Crystal & Symmetry & Case & Theory & Result & measured \\
\hline
Ga5 In3 P2 Sb6 & No. 25 & Se replacing P (next to 2 Ga and 2 In), sublattice concentration 1/4 & r²SCAN & lattice constant a 4.389 Å; lattice constant b 4.351 Å; lattice constant c 24.45 Å; mean distance from the doped site to its 4 nearest neighbours 2.700 Å; change in volume per atom 1.537 % & - \\
BaCuBSe3 & C2/m & (001) surface, 7.1 Å film & HSE & ionization potential 4.8 eV & - \\
Ca1 Cu4 Zn2 & No. 139 & - & PET-OMat-S (machine-learned potential) & bulk modulus 85 GPa & - \\
Pb4 Sn1 Te5(100) surface & No. 71 & 9.1 Å thick film & HSE & electron affinity 3.6 eV & - \\
Pd1 Zn3 & No. 139 & - & SG4 & density of states within about 0.2 eV of the Fermi level 0.311 states/eV per atom & - \\
Bi2 Sn1 Zr6(10-10) surface & No. 189 & 6.7 Å thick film & GGA-PBEsol & surface energy 1.5 J/m² & - \\
CaCu2In & Pmma & - & GGA-PBEsol & volume 19 Å³ per atom & - \\
Ag2 Ga2 S1 Te3 & No. 5 & - & OFR2 & mean electron mass 0.08 electron masses & - \\
Ge1 N1 Ti2 & No. 194 & - & HSE & bulk modulus 187 GPa & - \\
Ag5 Ti2 & No. 139 & - & GGA-PBEsol & bulk modulus 122 GPa & - \\
Ca1 N2 Si1 & No. 122 & Bi replacing Si, sublattice concentration 1/16 & HSE & calculated widest gap near the Fermi level 1.859 eV; calculated gap between filled and empty levels 1.228 eV; net spin moment of the cell 1 μB; largest spin moment on one atom 0.165 μB & undoped Ca1 N2 Si1 (Pbca): optical gap = 4.5 eV (at an unstated temperature, by diffuse reflectance) \\
Ru1 Sc1 Ta2 & No. 71 & - & PET-OMat-S (machine-learned potential) & lowest optical phonon at the zone centre (negative if imaginary) 130.1 cm⁻¹ & - \\